Computed values

Task: estimate the r2SCAN result for Bi2O2Te in Fmmm.
Answer: Hill shear modulus 34.98 GPa, aggregate Young's modulus Y (VRH) 91.56 GPa, C11 152.1 GPa, C12 68.25 GPa, C13 46.54 GPa and C33 108.1 GPa

Q: What does PET-OMat-S+D3(BJ) (machine-learned potential) give for HgS3Zn2 in P6_3mc?
A: The incompressibility is 68 GPa.

Q: What does GW (G0W0@HSE06) give for ScInN2 in R3m (+0.75% uniaxial strain along [0001])?
A: The calculated bandgap is 2.37 eV.

Task: estimate the SevenNet-l3i5 (machine-learned potential) result for K2SnHfTe4 in P2/m.
Answer: volume per atom 35.2 Å3/atom

Q: What does r2SCAN give for CrRuTa2 in Fm-3m (fixed Ta2WRu cell)?
A: The net spin moment is 0.00 μ_B/atom.

Q: What does PBEsol give for rutile-type iridium dioxide (+2% [100] uniaxial strain, lateral dimensions fixed) (remark: without LO-TO splitting)?
A: The top zone-centre optical mode is 721 cm-1.
Experiment gives unstrained IrO2 (rutile, P42/mnm) a highest zone-centre phonon of 752 cm⁻¹ (Raman scattering).

Task: estimate the PBEsol+DMFT result for CuGa2Ni2RuTa2 in C222 (fixed V2CuRuNi2Ga2 cell).
Answer: largest long-lived d-shell local moment in the paramagnetic state 0.077 μ_B, largest unscreened (instantaneous) d-shell local moment 1.449 μ_B and quasiparticle mass enhancement factor m*/mb 1.124

Task: estimate the PBEsol result for AgAu5Ga in P4/mmm.
Answer: lowest optical phonon frequency at Γ (imaginary shown as negative) 57.57 cm-1, phonon-limited basal-plane resistivity at 300 K 6.701 uOhm cm, e-ph resistivity at 300 K (I ∥ c) 7.517 uOhm cm, electron-phonon interaction constant lambda 0.367 and electron MFP at 300 K 15.02 nm

Task: estimate the TM result for BaSr3O3 in R3m.
Answer: formation energy from the elements -2.18 eV per atom

Task: estimate the PBEsol result for AlLa3 in Pm-3m.
Answer: length of lattice vector a 4.887 Å, crystal density 6.314 g/cm³ and avg. NN distance rNN 3.455 Å
Measurements on it find a = 5.049 Å (single crystal, 40 K, single-crystal X-ray diffraction) and a density of 5.576 g/cm³ (cubic, X-ray density).

Task: estimate the PET-MAD-S 1.6 (machine-learned potential) result for MoPt3Cu2 in P4/mmm (remark: without LO-TO splitting).
Answer: top zone-centre optical mode 240 cm-1

Task: estimate the r2SCAN result for ruthenium oxide (RuO2) in P4_2/mnm (+5.4% shear, axes [110] and [001]) (remark: doubtful: the average over energy may be far from the value at the Fermi level itself, and can even change the other way).
Answer: electronic density of states near the Fermi level (within about 0.2 eV) 0.513 states/eV per atom